Compound  Space group  Case  Method  Result  expt.
CN₂VW₂  Cm  -  PBEsol  unit-cell parameter a 7.394 Å; lattice constant b 2.841 Å; cell length c 5.622 Å; density 13.20 g/cc; avg. NN distance rNN 2.116 Å; lattice parameter β (conventional cell) 102.3 deg  -
BaCaF4  R-3m  on the lattice of SrCaF4  PBE  avg. NN distance rNN 2.374 Å; Ba-site bond length averaged over the 8 nearest neighbours 2.571 Å  -
Ho2Fe12P7  P-6  -  PBE  atomic volume 12.0 Å3/atom  -
GeSi3O8  C2/m  +2% biaxial strain in the (100) plane  PBE  one-third of the trace of the high-frequency dielectric tensor 3.745; polarization-averaged long-wavelength refractive index 1.935  -
B1 CdO  -  -  r2SCAN  atomic volume 13.2 Å3/atom  volume 12.94 Å³/atom (diffraction)
AgCoF₆Fe  P4₂nm  -  PBE+U  magnetic moment 0.22 Bohr magnetons per atom  -
AlGd₃S₄Se₂  Cmc2₁  -  PBE+U  magnetic moment 2.10 Bohr magnetons per atom  -
Ge₄SiSn₃  P-43m  (001) biaxial strain, ε = +1.6%  rev-vdW-DF2  DOS within ~0.2 eV of EF 0.053 states/eV per atom; strain-induced change in total energy 3.642 meV per atom; direction-averaged in-plane stress σip (positive for tension) 1.301 GPa  -
rock-salt FNa  Fm-3m  -  PBE  atomic volume 13.1 Å3/atom  volume 12.44 Å³/atom (303 K, diffraction)
Al₄As₂PSb  Amm2  -  PBEsol  orientationally averaged effective hole mass (harmonic average) 0.223 mₑ  -
Ge-III  -  -  r2SCAN  calculated VBM–CBM gap 0.73 eV  -
BaO₆SrTi₂  P4/mmm  -  PBEsol  unit-cell parameter a 5.566 Å; cell length c 3.931 Å; density 5.680 g/cc; avg. NN distance rNN 2.128 Å  -